Within hybrid DFT (HSE06), a neutral Bi-on-Br antisite in a sheet of BiSeBr (36-atom cell) (remark: doubtful: differences from other cells or methods may come from unequal k-meshes, smearings or other settings) is found to have a max. atomic spin moment m$_s$ of 0.985 μB. Cu$_3$In$_2$ [P$\bar{3}$m1, No. 164] was studied in SevenNet-0 (machine-learned potential), where its V/N equals 17 Å3/atom. Sr2CoCuP2 [P-6m2] was studied in MS1 (remark: doubtful), where its max. atomic spin moment m$_s$ equals 1.265 μB. AsFe$_5$ (010) [Cmmm, No. 65] (t$_{film}$ = 5.9 Å) was studied in HSE12s (remark: doubtful), where its work function equals 4.6 eV. Within DFT (PBEsol), boron subphosphide [R$\bar{3}$m, No. 166] is found to have a ΔH$_f$ of -0.3 eV per atom. When it is measured, the formation enthalpy is -129.7 kJ/mol (298 K, from white phosphorus; uncertainty up to 25 kcal/mol; assumed Debye temperature used, vapour equilibrium). Ni substituting for Pd (site 3 of 3) in Sr2Pd4Sn3As [P-4m2] (1 in 16) was studied in hybrid DFT (HSE06) (remark: doubtful: it includes the strain energy of another functional's geometry), where its ΔE$_{sub}$ equals 0.8 eV. Si substituting for Ge in Ba2Mg6Ge3 [P31m] (1 in 9) was studied in MS-PBEl (remark: doubtful: the cell isn't fully relaxed), where its ΔE$_{sub}$ equals 0.4 eV. S$_2$Sb$_4$SeTe$_3$ [Cm, No. 8] was studied in rVV10, where its V/N equals 30 Å3/atom. Within r2SCAN+D3(BJ)+SOC, the (100) surface of TaIrZn2 [I-4m2] (10.4 Å film) is found to have a work function of 4.8 eV. chalcopyrite BeGeN$_2$ (110) (t$_{film}$ = 7.4 Å) was studied in OFR2, where its E$_{vac}$ − E$_{CBM}$ equals 3.9 eV. YRhAu2 [I4/mmm] was studied in DFT (LDA), where its average DOS within approximately ±0.2 eV of the Fermi level equals 0.297 states/eV per atom, its ⟨v$_F$⟩ equals 4.581 10⁵ m/s, its isotropic shear modulus μ (Hill approximation) equals 61.68 GPa, its Hill-averaged Young's modulus equals 164.6 GPa, its elastic stiffness constant C$_{11}$ equals 219.7 GPa and its elastic stiffness constant C$_{12}$ equals 156.7 GPa. Substitutional strontium on the sodium site ($\mathrm{Sr_{Na}}$) in Ag$_3$NaSe$_4$Zr [P$\bar{4}$3m, No. 215] (sublattice concentration 1/4) was studied in PET-OMat-S (machine-learned potential), where its ΔE$_{sub}$ equals -1.2 eV. Within EAM (force field), WMoPd4 [P4/mmm] is found to have a V/N of 16 Å3/atom. Within MACE-MPA-0 (machine-learned potential), Ba3SrCu2O6 [C2] is found to have a bulk modulus K of 86 GPa. Within hybrid DFT (HSE06), substitutional lead on the iron site ($\mathrm{Pb_{Fe}}$) (site 2 of 2) in iron(II,III) oxide [Amm2, No. 38] (sublattice concentration 1/18) (remark: doubtful: it includes the strain energy of another functional's geometry) is found to have a ΔE$_{sub}$ of 2.7 eV. FeZn$_4$Zr [F$\bar{4}$3m, No. 216] was studied in DFT (PBEsol), where its average DOS within approximately ±0.4 eV of the Fermi level equals 0.241 states/eV per atom. Within DFT (r2SCAN), Co$_5$Pd (10$\bar{1}$0) [P$\bar{3}$m1, No. 164] (t$_{film}$ = 6.6 Å) is found to have a net magnetization of 1.6 μ_B/atom. Within DFT (PBEsol), Ag$_4$B$_2$In$_2$PSe$_7$ [P1, No. 1] (intermediate pair configuration) (remark: doubtful) is found to have a pair interaction energy (negative = attractive) of -0.155 eV. Substitutional carbon on the nitrogen site ($\mathrm{C_{N}}$) (site 5 of 7) in Al$_3$B$_4$N$_7$ [R3m, No. 160] (doped with 4.76% carbon) was studied in B3LYP, where its calculated maximum gap around the Fermi energy equals 2.065 eV, its total magnetic moment per cell equals 1 μB and its max. atomic spin moment m$_s$ equals 0.351 μB. Within DFT (PBEsol), the (001) surface of TiSe2 [Fd-3m] (12.6 Å film) is found to have a calculated band-gap energy of 0.0 eV. When bulk TiSe2 (1T, normal (undistorted) phase, P-3m1) is measured, the band gap is 0.08 eV (single crystal, ARPES). A neutral sulfur vacancy ($\mathrm{V_{S}}$) in a sheet of Ga$_3$InSSe$_3$ (vs. pure elements, 48 atoms/cell) was studied in optB88-vdW (remark: doubtful: it includes the strain energy of another functional's geometry), where its energy of formation equals 3.1 eV. Neutral antisite niobium on the tantalum sublattice ($\mathrm{Nb_{Ta}}$) (site 1 of 2) in NbSi$_8$Ta$_2$W [P2/m, No. 10] (vs. pure elements, 24 atoms/cell) was studied in hybrid DFT (HSE06) (remark: doubtful: it includes the strain energy of another functional's geometry), where its energy of formation equals -0.2 eV. A neutral Sb interstitial in K2Pb2AsSb [P3m1] (24-atom cell, from the pure elements) was studied in PBEsol+D3(BJ) (remark: doubtful: it includes the strain energy of another functional's geometry), where its energy of formation equals 1.3 eV. Within DFT (r2SCAN), Pt$_4$SbSrZn [P$\bar{1}$, No. 2] is found to have a unit cell dimension a of 5.453 Å, a b lattice parameter of 5.453 Å and a unit cell dimension c of 10.58 Å.